Ag2Ni3Mn3FePdP6O24 (C2) by r2SCAN+U -> atomic volume 11.4 A^3/atom
InAuTi6 (Pm-3) by r2SCAN -> shear modulus G 72 GPa, Young modulus 181 GPa
GeSe (Cmcm) by r2SCAN+D4 -> B0 26 GPa; vs observed: GeSe (Pnma): bulk modulus = 37.9 GPa
AuCuZr2Hf2 (P4/mmm) by r2SCAN -> B0 127 GPa
ScNaS2 (R-3m) by r2SCAN -> net magnetization 0.00 μB/atom
Nb2Bi3LaPbO11Te (001) (P2_1/m) by r2SCAN -> work function 5.94 eV
Lu2SiO5 (P21/c) by r2SCAN -> calculated energy band gap 5.23 eV; vs observed: Lu2SiO5 (C2/c): optical gap = 6.6 eV (8 K)
Rh2SiP2Te (P2_1) by HSEsol -> E_form -0.72 eV atom⁻¹